Simulation summary

Calculations on hexagonal BaGe$_{3}$SiO$_{9}$ (P$\bar{6}$c2) with r2SCAN yield an enthalpy of formation of -2.30 eV/atom.
Calculations on monoclinic Cs$_{2}$Mo$_{3}$O$_{10}$ (C2/c) with HSE06 yield an enthalpy of formation of -2.06 eV/atom. When it is measured, the formation enthalpy is -3075 kJ/mol (monoclinic, powder, 298.15 K, solution calorimetry).
With r2SCAN+rVV10, we obtain for hexagonal TaV$_{3}$Te$_{8}$ (P$\bar{6}$m2) an enthalpy of formation of -0.41 eV/atom.
Calculations on orthorhombic Cs$_{2}$CaSe$_{2}$ (Ibam) with r2SCAN+rVV10 yield an enthalpy of formation of -1.67 eV/atom.
Calculations on Ta7Fe6 (R-3m) with r2SCAN yield an enthalpy of formation of -0.09 eV/atom.
With r2SCAN+rVV10, we obtain for CdSnSb2 (I-42d) an enthalpy of formation of -0.05 eV/atom.
Calculations on Sn2O3 (R-3) with r2SCAN yield an enthalpy of formation of -1.62 eV/atom.
Calculations on rhombohedral La$_{6}$IrO$_{12}$ (R$\bar{3}$) with r2SCAN yield an enthalpy of formation of -3.13 eV/atom.
With PBEsol, we obtain for tetragonal Y$_{4}$Ga$_{2}$N (I4/mmm) an enthalpy of formation of -0.88 eV/atom.
With r2SCAN+rVV10, we obtain for rhombohedral MgTiN$_{2}$ (R$\bar{3}$m) an enthalpy of formation of -1.63 eV/atom.
Calculations on tetradymite (Bi$_{2}$Te$_{2}$S) with r2SCAN yield an enthalpy of formation of -0.33 eV/atom.
Calculations on cubic Ti$_{6}$IrGa (Pm$\bar{3}$) with PBEsol yield an enthalpy of formation of -0.45 eV/atom.